Computed values

tetragonal Ti2SrBaO6 [P4/mmm] by HSE → calculated least direct gap 3.50 eV, calculated band gap with spin-orbit coupling 3.26 eV [observed: Ba0.5Sr0.5TiO3 (alloy, Pm-3m): optical gap 3.05 eV (film, spin-coated at 5500 rpm on Si(100), annealed 850 C, reflectance Tauc plot); Ti2SrBaO6 (alloy, Pm-3m): smallest direct gap 3.96 eV (film, optical transmittance)]
orthorhombic AlCsGeO4 [Pmma] by r²SCAN → calculated least direct gap 2.77 eV
Sr8Bi3SbTe2 [C2] by HSE → calculated least direct gap 1.68 eV, calculated band gap with spin-orbit coupling 1.24 eV
tetragonal Be2ZnHgTe4 [I-4] by HSE → calculated least direct gap 2.21 eV, calculated band gap with spin-orbit coupling 1.84 eV
monoclinic Cu2SiSe3 [Cc] by HSE → calculated least direct gap 1.01 eV, calculated band gap with spin-orbit coupling 0.98 eV
cubic Be4B6O13 [I-43m] by HSE → calculated least direct gap 8.61 eV, density 3.04 g/cm³, energy above competing phases 47 meV/atom
trigonal Sc2LiNaTe4 [P-3m1] by HSE → calculated least direct gap 2.07 eV, calculated band gap with spin-orbit coupling 0.98 eV
monoclinic CoAsP [P21/c] by HSE → calculated least direct gap 0.83 eV, calculated band gap with spin-orbit coupling 0.72 eV
monoclinic K2SeS4 [C2] by HSE06+D3 → calculated least direct gap 2.61 eV, calculated band gap with spin-orbit coupling 2.58 eV, density 2.28 g/cm³, energy above competing phases 79 meV/atom
triclinic Sn3In4O12 [P-1] by HSE → calculated least direct gap 2.86 eV, calculated band gap with spin-orbit coupling 2.83 eV, density 7.27 g/cm³, energy above competing phases 46 meV/atom [observed: Sn3In4O12 (R-3): optical gap 3.5 eV (rough estimate from transmission spectrum, degenerate n-type sputtered film, optical transmission); Sn3In4O12 (alloy, R-3): optical gap 3.8 eV (film, UV absorption edge); Sn3In4O12 (rhombohedral, fluorite-related, R-3): density 7.3 g/cm³ (theoretical (X-ray) density)]
orthorhombic AcLuS3 [Pnma] by HSE → calculated least direct gap 3.51 eV, calculated band gap with spin-orbit coupling 3.45 eV
orthorhombic MoWS4 [Pmma] by HSE → calculated least direct gap 2.00 eV, calculated band gap with spin-orbit coupling 1.40 eV [observed: MoWS4 (alloy, P63/mmc): smallest direct gap 1.92 eV (80 K, reflectance), band gap 1.4 eV (photoluminescence at ambient conditions)]
monoclinic TaBiSrBaO6 [Pc] by HSE → calculated least direct gap 3.88 eV, calculated band gap with spin-orbit coupling 3.07 eV
double perovskite IrMgCa2O6 by HSE → calculated least direct gap 1.84 eV
monoclinic Sn3MgO7 [Cc] by HSEsol → calculated least direct gap 3.13 eV, calculated band gap with spin-orbit coupling 3.13 eV, density 6.57 g/cm³, energy above competing phases 58 meV/atom
orthorhombic TiY2O5 [Pnma] by HSE → calculated least direct gap 5.33 eV